Computed values

Compound; Space group; Case; Method; Remark; Result; experiment
GeSi₇; R3m; neutral point defect Liᵢ, +1% equibiaxial strain in (0001) ∥ cubic {111}, supercell size: 32 atoms, pure elemental reservoirs; optB88-vdW; doubtful: it includes the strain energy of another functional's geometry; energy of formation 0.61 eV; -
In₃GaSe₄; Pm; isolated sheet, 1 monolayer; r2SCAN+D3(BJ); -; effective mass of electrons 0.20 m_0; -
(010) CuAl₃ surface; C2/m; 5.6 Å thick; LDA; -; workfunction 4.49 eV; -
(001) MgTa₂O₆ surface; P4₂/mnm; 18.5 Å thick; HSE06@PBE; -; computed band gap Eg 4.71 eV; bulk MgTa2O6 (P42/mnm): band gap = 4.28 eV (absorption edge in optical transmission)
(11-20) TaNbSi surface; P3m1; 6.7 Å thick; GGA-PBE; -; density of states within about 0.2 eV of the Fermi energy 0.694 states/eV per atom; -
(11-20) Hf₂Zr₂N₃ surface; R3m; 6.4 Å thick; GGA-PBE; -; specific surface energy 2.25 J m-2; -
Al12As9SbP2; Pm; -; LDA; -; computed band gap Eg 1.18 eV; -
In₂TeSe; P6₃mc; point defect Sn_In (next to 1 In and 3 Se), 1 in every 16 substituted; r2SCAN+D3(BJ); doubtful: the moment doesn't fit the electron count, so bands are partly filled on this k-mesh; "cell spin magnetic moment 0.762 μ_B; maximum local spin moment 0.112 μ_B"; -
wurtzite ZnS; P63mc; (11-20) surface, 5.8 Å film; PBE+D3(BJ); doubtful: it includes the strain energy of another functional's geometry; specific surface energy 0.73 J m-2; -
(110) zinc-blende ZnO surface; -; 6.4 Å thick; PBEsol+D3; -; E_vac − E_VBM 5.89 eV; ZnO (P63mc): ionisation energy = 7.47 eV
Ta₂Nb₂Mo₂C₃; C2/m; -; GGA-PBE; -; density of states within about 0.2 eV of the Fermi energy 0.368 states/eV per atom; -
LiNbO3; C2/c; (001) surface, 14.7 Å film; WC; -; electron affinity 3.13 eV; LiNbO3 (R3c): electron affinity = 1.5 eV